Simulation summary

As1 Ga1 In1 P1 (R3m), -1% (0001) biaxial strain
functional: PET-OMat-S (machine-learned potential)
volume per atom: 24.7 Å3/atom

Co1 F4 In1 (P-43m)
functional: PBE
volume per atom: 17.8 Å3/atom

Pt1 S4 Sn1 (P2/m)
functional: rev-vdW-DF2
volume per atom: 20.7 Å3/atom

SbCoO3 (R3)
functional: PBE
volume per atom: 12.1 Å3/atom

Mg5 O7 Zn2 (Immm)
functional: vdW-DF-cx
volume per atom: 9.7 Å3/atom

Al1 As2 B1 (P3m1)
functional: rVV10
volume per atom: 18.1 Å3/atom

silver indium telluride (AgInTe2) (R3m), -2.4% (11-20) biaxial strain
functional: AM05
volume per atom: 26.8 Å3/atom
experiment: unstrained AgInTe2 (I-42d): volume 33.02 Å³/atom (diffraction)

Ca3 Hg2 (P4/mbm)
functional: PET-OMAD-S (machine-learned potential)
volume per atom: 29.1 Å3/atom

Hf1 Se4 Sn1 (P4/mmm)
functional: r2SCAN
volume per atom: 24.7 Å3/atom

Mo7 N8 W1 (P3m1)
functional: WC
volume per atom: 10.0 Å3/atom

Co1 Sc1 Si1 (Pnma)
functional: PBEsol
volume per atom: 14.2 Å3/atom

Ge1 Si1 Sn2 (P-4m2), +1% uniaxial strain parallel to [110]
functional: PET-OMAD-S (machine-learned potential)
volume per atom: 27.8 Å3/atom

MgCdZnS3 (P3m1)
functional: PET-OMat-S+D3(BJ) (machine-learned potential)
volume per atom: 22.2 Å3/atom

In1 P1 S4 (I-4)
functional: PBEsol
volume per atom: 23.9 Å3/atom
experiment: volume 23.87 Å³/atom (diffraction)

Ag1 Zr2 (Cmcm)
functional: EAM (force field)
remark: doubtful: it relaxed to a cell whose proportions differ from the given one's by over 8%
volume per atom: 21.4 Å3/atom
experiment: Ag1 Zr2 (I4/mmm): volume 21.08 Å³/atom (diffraction)

Al1 Ga1 In4 N6 (Cm), +2% uniaxial strain parallel to [001]
functional: PBEsol
volume per atom: 14.0 Å3/atom

C1 Ge2 Si3 (I-4m2)
functional: PET-OMAD-S (machine-learned potential)
volume per atom: 16.9 Å3/atom

Mo6 W1 (Fmmm), -1% (010) biaxial strain
functional: EAM (force field)
volume per atom: 15.5 Å3/atom

VTaC2 (I41/amd)
functional: PET-OMat-S (machine-learned potential)
volume per atom: 10.3 Å3/atom

Fe2 Hf1 Sb1 Sn1 (I4mm)
functional: PBE
remark: not the ground state
volume per atom: 19.2 Å3/atom

Pb5 S4 Se1 (I4/mmm)
functional: MACE-MPA-0 (machine-learned potential)
volume per atom: 27.9 Å3/atom

Al4 As2 P1 Sb1 (R3m), +1% uniaxial strain parallel to [0001]
functional: GFN1-xTB (tight binding)
volume per atom: 22.5 Å3/atom

MgSn5O6 (Cm), +2.4% uniaxial strain along [010]
functional: CHGNet 0.3.0 (machine-learned potential)
volume per atom: 20.1 Å3/atom

Mg1 O2 Zn1 (R-3m), -2.4% (0001) biaxial strain
functional: CHGNet 0.3.0 (machine-learned potential)
volume per atom: 9.6 Å3/atom